formula  space group  case  method  average volume per atom [Å3/atom]  expt.
Ca3SrTe2S2  #65  -1.5% (001) biaxial strain  DFT-PBEsol  27.5  -
Ag2PtPd3S6  #164  at a pressure of 4 GPa  B1WC  17.0  -
Al3W8B  #89  -  DFT-HSE06  14.4  -
lithium zinc orthophosphate  #82  +1% [100] uniaxial strain  MACE-MPA-0 (machine-learned potential)  12.5  unstrained LiZnPO4 (Cc): volume = 11.97 Å³/atom (diffraction)
Ga7P5Sb2  #160  -  r2SCAN+D4  22.3  -
Bi2CdCaK2  #115  -  HISS  36.7  -
tetragonal lanthanum orthovanadate  -  -  DFT-PBEsol  14.9  LaVO4 (P21/c): volume = 13.91 Å³/atom (diffraction)
PdCuIn4  I422  -  PET-OMat-S (machine-learned potential)  20.6  -
cadmium monoxide  #225  -  HSE06+D3(BJ)  12.6  volume = 12.94 Å³/atom (diffraction)
Zn3NiMg2  #166  -  DFT-PBEsol  14.8  -
CdHgSSe  R3m  -  Stillinger-Weber (force field)  26.4  -
Ga2AsBi  #122  -  DFT-HSE06  27.1  -